Computed values

Task: estimate the DFT (PBE) result for Co3NiSi8 (R-3m, No. 166) (at p = 10 GPa).
Answer: lattice constant a 3.730 Å, lattice constant c 36.62 Å, density 5.195 g/cm³, mean distance to the nearest neighbour 2.265 Å, shortest distance from Si to its first shell of neighbours 2.243 Å and longest distance from Si to its first shell of neighbours 2.648 Å

Q: What does DFT (PBE) give for PbSi2C3 (Imm2, No. 44)?
A: The lattice constant a is 3.278 Å, the lattice constant b is 9.913 Å, the lattice constant c is 4.707 Å, the density is 6.503 g/cm³, the mean distance to the nearest neighbour is 1.950 Å and the shortest distance from C to its first shell of neighbours is 1.883 Å.

Task: estimate the DFT (PBEsol) result for VAlO3 (R32, No. 155) (biaxial ε_∥ = +1%, (0001) plane).
Answer: lattice constant a 4.967 Å, lattice constant c 13.07 Å, density 4.490 g/cm³, mean distance to the nearest neighbour 1.925 Å, shortest distance from V to its first shell of neighbours 1.967 Å and longest distance from V to its first shell of neighbours 2.067 Å

Q: What does DFT (PBEsol) give for Zn4S3Se (Pm)?
A: The lattice constant a is 6.292 Å, the lattice constant b is 3.832 Å, the lattice constant c is 6.639 Å, the density is 4.530 g/cm³, the mean distance to the nearest neighbour is 2.332 Å and the β of the conventional cell is 90.02 °.

Q: What does PBE+U give for Na3Co2O4 (Cmcm, No. 63)?
A: The lattice constant a is 5.691 Å, the lattice constant b is 8.127 Å and the lattice constant c is 10.38 Å.

Q: What does r2SCAN+rVV10 give for ordered GeS0.125Se0.5Te0.375 (Pm, No. 6)?
A: The lattice constant a is 9.226 Å, the lattice constant b is 3.908 Å, the lattice constant c is 11.16 Å, the density is 5.412 g/cm³, the mean distance to the nearest neighbour is 2.562 Å and the β of the conventional cell is 91.02 °.

Q: What does DFT (PBE) give for CuWO4 (P-1)?
A: The lattice constant a is 4.853 Å, the lattice constant b is 4.940 Å, the lattice constant c is 6.057 Å, the density is 7.260 g/cm³, the mean distance to the nearest neighbour is 1.869 Å and the shortest distance from Cu to its first shell of neighbours is 1.938 Å.
Experiment gives CuWO4 (P-1) a = 4.71, b = 5.845, c = 4.888 Å (on the paper's own axes) and a density of 7.5 g/cm³ (298 K).

Q: What does DFT (PBEsol) give for ordered Cs0.5K0.5GeCl3 (P4/mmm, No. 123) (at p = 1.5 GPa)?
A: The lattice constant a is 5.092 Å, the lattice constant c is 10.20 Å, the density is 3.328 g/cm³, the mean distance to the nearest neighbour is 2.748 Å, the shortest distance from Ge to its first shell of neighbours is 2.523 Å and the longest distance from Ge to its first shell of neighbours is 2.576 Å.